Calculated properties

orthorhombic Co3Ru3Ni2Cu6 (Amm2) / SevenNet-0 (machine-learned potential) (remark: doubtful: it relaxed to a cell whose proportions differ from the given one's by over 8%) / volume per atom 12 Å³/atom
monoclinic Ta3WAs4 (Cc) / r²SCAN / volume per atom 17 Å³/atom
monoclinic CoI2O6 (P2_1) / r²SCAN / volume per atom 15 Å³/atom
monoclinic GaAl2N3 (C2/m) / r²SCAN+D3(BJ) / volume per atom 9 Å³/atom
Ga3Al2As2P3 (F222) / PET-OMAD-S (machine-learned potential) / volume per atom 21 Å³/atom
orthorhombic Mg2Sc2Zr (Fmmm) / r²SCAN / volume per atom 23 Å³/atom
triclinic Ca2Mg3In2 (P-1) / r²SCAN / volume per atom 27 Å³/atom
monoclinic ordered Ba0.75Sr0.25PdTe (C2) / GGA-PBEsol / volume per atom 28 Å³/atom
tetragonal W4Pt5Cu (P4/mmm) / GGA-PBEsol / volume per atom 15 Å³/atom
orthorhombic SrZnGa2 (Cmcm) / r²SCAN / volume per atom 21 Å³/atom
orthorhombic Ta5W (Cmmm) / r²SCAN / volume per atom 18 Å³/atom
rhombohedral gallium trifluoride (R-3m) / DFT-LDA / volume per atom 13 Å³/atom [expt.: GaF3 (R-3c): volume = 11.77 Å³/atom (293 K, diffraction)]